First-principles data

| Crystal | Symmetry | System | experiment | Theory | Volume per atom [Å3/atom] |
|---|---|---|---|---|---|
| CoTe5 | P2/m, no. 10 | external pressure of 2 GPa | - | DFT (PBEsol) | 26.3 |
| NiTa2O6 | C2/m, no. 12 | - | NiTa2O6 (P42/mnm): volume = 11.33 Å³/atom (diffraction) | PET-OMat-S (machine-learned potential) | 12.5 |
| Nb2Ni3RhAl6 | I4mm, no. 107 | external pressure of 20 GPa | - | PET-MAD-S 1.6 (machine-learned potential) | 12.3 |
| NbTi2 | Fd-3m, no. 227 | - | - | mBEEF | 17.4 |
| SrAg2Zn | R-3m, no. 166 | - | - | LAK | 26.0 |
| Ba2SnS3 | P-3m1, no. 164 | - | - | DFT (LDA) | 28.5 |
| MgB2GeO6 | R-3, no. 148 | (11-20)-plane biaxial strain: +4.5% | - | DFT (PBEsol) | 9.4 |
| VInAsF6 | P3 | - | - | hybrid DFT (HSE06) | 21.7 |
| Rb2YScSe4 | P2/m | +2.4% uniaxial strain along [001] | - | PET-OMAD-S (machine-learned potential) | 28.5 |
| CsNdS2 | R-3m, no. 166 | - | - | hybrid DFT (HSE06) | 31.2 |
| Ba2InPO6 | Fm-3m, no. 225 | (001)-plane biaxial strain: +2.25% | - | PET-OMat-S (machine-learned potential) | 13.2 |
| Ag3PS4 | I-42m, no. 121 | - | Ag3PS4 (Pmn21): volume = 21.32 Å³/atom (diffraction) | DFT (PBEsol) | 20.8 |